First-principles data

## SmBiW₂O₉ (Pnma), at the r2SCAN geometry
PBE0 results
remark: 4f levels left out
computed smallest direct gap: 5.24 eV

## chalcopyrite silver gallium selenide, at the r2SCAN geometry
B3LYP results
computed smallest direct gap: 1.60 eV
experimental value: band gap 1.83 eV (direct)

## rock-salt nickel oxide
DFT-PBEsol results
computed smallest direct gap: 0.94 eV
experimental value: NiO (R-3m): band gap 3.5 eV (4 K, optical reflectivity)

## Rh2O3 (R-3c)
revPBE+D3 results
computed smallest direct gap: 0.85 eV
experimental value: Rh2O3 (III, Pbca): band gap 1.2 eV

## tetragonal bismuth oxybromide (P4/nmm)
r2SCAN+D4 results
computed smallest direct gap: 2.80 eV
experimental value: smallest direct gap 3.0 eV (293 K, optical absorption)

## pseudo-hollandite TlCr₅Se₈
r2SCANh results
computed smallest direct gap: 1.13 eV

## CsTbCdSe₃ (Cmcm), after r2SCAN+rVV10 structural relaxation
an optimally tuned hybrid results
remark: 4f levels left out
computed smallest direct gap: 3.85 eV
experimental value: band gap 2.6 eV (single crystal, (001) face)

## RbSc(SeO₃)₂ (P6₃mc), at the r2SCAN geometry
QSGW results
computed smallest direct gap: 8.71 eV
experimental value: optical gap 4.9 eV (298 K, UV-vis diffuse reflectance)

## anatase TiO2 (I41/amd)
PBE0 results
computed smallest direct gap: 4.77 eV
experimental value: smallest direct gap 3.5 eV (anatase)

## Nb₃Se₅Cl₇ (P2₁/m), after r2SCAN+rVV10 structural relaxation
G₀W₀@r2SCAN results
computed smallest direct gap: 2.30 eV
experimental value: band gap 1.49 eV (monoclinic, 300 K)

## K₂CuIn₃Se₆ (C2/c), after r2SCAN+rVV10 structural relaxation
HSE06 with spin-orbit coupling results
computed smallest direct gap: 1.76 eV

## scheelite-type PbWO4 (I41/a), on the r2SCAN structure
r2SCAN0 results
computed smallest direct gap: 5.53 eV
experimental value: band gap 3.9 eV (scheelite)

## alpha-Cs3Sb2Cl9 (P321)
r2SCANh results
computed smallest direct gap: 3.18 eV
experimental value: Cs3Sb2Cl9 (orthorhombic beta phase, Pnma): optical gap 2.98 eV (UV-vis diffuse reflectance)

## B1 cerium nitride
B3LYP results
computed smallest direct gap: 0.67 eV

## Fe₂BP₃O₁₂ (P6₃/m)
r2SCANh results
computed smallest direct gap: 3.66 eV

## Rb₂CuVS₄ (Fddd)
PBE0 results
computed smallest direct gap: 3.35 eV

## SrMg₃SiN₄ (I4₁/a), at the r2SCAN geometry
DFT-HSE06 results
computed smallest direct gap: 4.11 eV

## Ba3InS4Cl (I4/mcm)
r2SCAN0 results
computed smallest direct gap: 5.01 eV

## spinel iron chromium sulfide
r2SCAN0 results
computed smallest direct gap: 3.21 eV

## CsErZnSe₃ (Cmcm), after r2SCAN+rVV10 structural relaxation
r2SCAN0 results
remark: 4f levels left out
computed smallest direct gap: 4.09 eV
experimental value: optical gap 2.56 eV (for the face normal to the 10.9 Å axis, at an unstated temperature, by optical absorption, on a single crystal)

## rhombohedral bismuth triiodide
PBE0 results
computed smallest direct gap: 3.94 eV
experimental value: smallest direct gap 1.96 eV (single crystal, spectroscopic ellipsometry)

## bismuth thiophosphate (BiPS₄) (Ibca), after r2SCAN+rVV10 structural relaxation
LC-ωPBE results
computed smallest direct gap: 6.86 eV

## beta-sodium disulfide (P6₃/mmc)
AM05 results
computed smallest direct gap: 1.27 eV

## orthorhombic dicalcium germanide, at the r2SCAN geometry
G₀W₀@r2SCAN, plus r2SCAN's shift by spin-orbit coupling results
computed smallest direct gap: 0.95 eV